DFT results

PBEsol+DMFT gives MnCo7 in #187 a calculated band-gap energy of 0.00 eV.
HSE06 hybrid DFT predicts that hafnium silicate in #65 (biaxial ε_∥ = +2.4%, (010) plane) has a calculated band-gap energy of 3.41 eV. Experimentally, unstrained HfSiO4 (amorphous) has a band gap of 6.0 eV.
r2SCAN meta-GGA gives Mg3Pt3Cu2 in Immm a calculated band-gap energy of 0.00 eV.
GGA-PBEsol predicts that Zr6TiV3Ag2 in #107 (remark: doubtful) has a calculated band-gap energy of 0.00 eV.
DFT-LDA gives In5GaAl2N4P4 in #6 a calculated band-gap energy of 0.00 eV.
HSE06+D3 gives γ-gallium selenide (at a pressure of 3 GPa) a calculated band-gap energy of 1.58 eV. As measured, GaSe (R3m) at ambient pressure has a band gap of 2.1 eV (Photoluminescence).
DFT-LDA gives KBi2NbS6 in #12 a calculated band-gap energy of 0.42 eV.
HSE06 hybrid DFT predicts that Mg3TeSe2 in #71 (biaxial ε_∥ = -1%, (010) plane) has a calculated band-gap energy of 1.50 eV.